DFT results

PbCd$_{3}$Si$_{2}$O$_{9}$ in P2$_{1}$/c, Na dopant on a Cd site by derived from HSE06, and from the study of a defect (r2SCAN, against HSE06's band edges) => depth of the dopant acceptor level from the nearest band edge 0.98 eV
lithium fluoride (LiF) in P6$_{3}$/mmc by r2SCAN => formation energy -3.11 eV per atom [experiment: LiF (Fm-3m): formation enthalpy = -616.9 kJ/mol (298 K, NIST-JANAF thermochemical tables)]
BaCa$_{4}$S$_{5}$ in I4/mmm, (001) slab by r2SCAN => surface energy γ 0.35 J m⁻²
Bi16Ge2Si10O47(O2) in P1 by HSEsol => net magnetic moment μ 0.00 Bohr magnetons per atom
ZnGa19Nb4PO40 in P1 by r2SCAN => net magnetic moment μ 0.00 Bohr magnetons per atom
HgZn$_{11}$Ga$_{2}$Al$_{2}$S$_{16}$Cl$_{4}$ in P$\bar{4}$ by r2SCAN+rVV10 => ρ$_{calc}$ 3.87 g cm⁻³, E$_{compound}$ − E$_{competing}$ phases 30 meV atom⁻¹, cohesive energy per atom 3.46 eV per atom
KPtGa$_{6}$ in P4/nmm by r2SCAN => incompressibility 66 GPa
Co$_{2}$GeSb$_{3}$ in Pm by r2SCAN => formation energy -0.01 eV per atom